DFT results

| compound | space group | system | functional | remark | result | lab value |
|---|---|---|---|---|---|---|
| CaLaPtCu | P3m1 | - | HSE06 | without LO-TO splitting | highest zone-center phonon 191 cm⁻¹ | - |
| Sc$_{4}$Ga$_{3}$N$_{7}$ | R3m | - | PBEsol | - | lowest optical phonon at the zone centre (negative if imaginary) 73.86 cm⁻¹ | - |
| 3R-tungsten(IV) sulfide | - | [11$\bar{2}$0], [0001] shear strain component = +6.75% | r2SCAN+D3(BJ) | - | lowest optical phonon at the zone centre (negative if imaginary) 297.5 cm⁻¹ | - |
| palladium (Pd) | - | uniaxially strained by -1.6% along [111] | optB88-vdW | - | volume 15.2 Å³ per atom | unstrained Pd (Fm-3m): volume 14.75 Å³/atom (diffraction) |